r²SCAN+rVV10 predicts that half-Heusler FeZrTe has an atomic volume of 18.3 Å³ per atom.
PBE gives Ta2OsB2 in P4/mnc an atomic volume of 12.0 Å³ per atom.
PBE gives Ba2SbH in R-3m an atomic volume of 35.1 Å³ per atom.
r2SCAN gives Sm4ThCo2B6 in R-3m an atomic volume of 15.5 Å³ per atom.
r²SCAN+rVV10 gives Bi2Sc2Hf3S12 in R3 an atomic volume of 22.8 Å³ per atom.
r²SCAN+U predicts that BiCrO3 in R-3 has an atomic volume of 15.4 Å³ per atom. When BiCrO3 (C2/c) is measured, the volume is 11.77 Å³/atom (80 K, diffraction).
r2SCAN predicts that PbMgSc2O5 in Cmcm has an atomic volume of 12.2 Å³ per atom.
HSE06 gives YZn3P3 in P6_3/mmc an atomic volume of 19.6 Å³ per atom.
PBE gives Cs5Au2Bi in C2/m (spin-restricted) an atomic volume of 57.5 Å³ per atom.
r²SCAN+U predicts that Ra2MnCl6 in Fm-3m has an atomic volume of 27.0 Å³ per atom.
r²SCAN+U predicts that MgFeF6 in Cmmm has an atomic volume of 12.3 Å³ per atom.
r2SCAN predicts that Li2CoOS in P4/mmm has an atomic volume of 11.2 Å³ per atom.
PBE predicts that CoGeTe in P21/c has an atomic volume of 18.3 Å³ per atom.
r2SCAN gives rhombohedral NaAsF6 in R-3 an atomic volume of 13.6 Å³ per atom.
r²SCAN+rVV10 predicts that K2S2O5 in P21/m has an atomic volume of 16.9 Å³ per atom. Experimentally, it has a volume of 17.50 Å³/atom (diffraction).
PBE gives CrOI in Pmmn an atomic volume of 22.4 Å³ per atom.